First-principles data

Experiment gives unstrained TeO2 (alpha-TeO2 (paratellurite), P41212) a smallest direct gap of 3.79 eV (powder, diffuse reflectance spectroscopy). Within HSE06+D3, monoclinic tellurium dioxide (TeO₂) in C2/c (+1.5% shear, axes [100] and [010]) is found to have a computed Eg (direct) of 4.723 eV, a reciprocal of the direction-averaged inverse hole effective mass of 1.032 m0, an energy relative to the unstrained structure of 0.163 meV per atom and a stress in shear of 0.224 GPa.